Calculated properties

LaAlSeS (Pm), +1.6% biaxial strain in the (001) plane, other dimensions held by DFT-HSE06 -> calculated minimum vertical band gap 1.387 eV
Sc₅Al₂N₇ (R3̄m), +1% biaxial strain in the (0001) plane by HISS -> calculated minimum vertical band gap 3.177 eV
CaAl₂Te₄ (P4/nbm), -1% biaxial strain in the (001) plane by DFT-PBEsol -> calculated minimum vertical band gap 1.299 eV
GaAl2N3 (I-4m2), -3% biaxial strain in the (001) plane by GW (G0W0@PBEsol) -> calculated minimum vertical band gap 4.871 eV; vs lab value: GaAl2N3 (alloy, P63mc): band gap 4.87 eV (film, optical transmittance and reflectance)
Pb₂CdS₂Se (Cm), +1% biaxial strain in the (001) plane by LC-ωPBE+SOC -> calculated minimum vertical band gap 4.918 eV
As₄SiS₈ (F4̄3m) by DFT-r2SCAN -> calculated minimum vertical band gap 1.910 eV
ScInS₃ (Cmc2₁) by DFT (LDA) -> calculated minimum vertical band gap 1.525 eV
Zn₂In₃AlO₈ (R3̄m) by DFT-PBEsol -> calculated minimum vertical band gap 1.664 eV
MgCd₂WO₆ (R3), at 5 GPa by OFR2 -> calculated minimum vertical band gap 2.671 eV
SbSBr (C2/m), at 4 GPa by DD-r²SCANH -> calculated minimum vertical band gap 2.327 eV; vs lab value: SbSBr (SbSI type, Pnma) at ambient pressure: band gap 2.22 eV
SrSiF₆ (Fm3̄m), on the lattice of SrTiF6 by B3LYP -> calculated minimum vertical band gap 8.860 eV
Tl₃ClBr₂ (Immm) by DFT-HSE06 -> calculated minimum vertical band gap 2.945 eV
TlHfS₂Cl (P2₁/m), -3% uniaxial strain along [010] by DFT-HSE06 -> calculated minimum vertical band gap 2.155 eV
3R-WS₂ by vdW-DF-cx -> calculated minimum vertical band gap 1.943 eV; vs lab value: smallest direct gap 2.06 eV (3R, 77 K, A exciton transition energy, exciton binding not added)
ordered In₀.₅Al₀.₅Sb (P3m1), +4.5% biaxial strain in the (11-20) plane by HSE12s -> calculated minimum vertical band gap 0.190 eV
Zn₂ScGa₃O₈ (R3̄m) by DFT-HSE06 -> calculated minimum vertical band gap 4.495 eV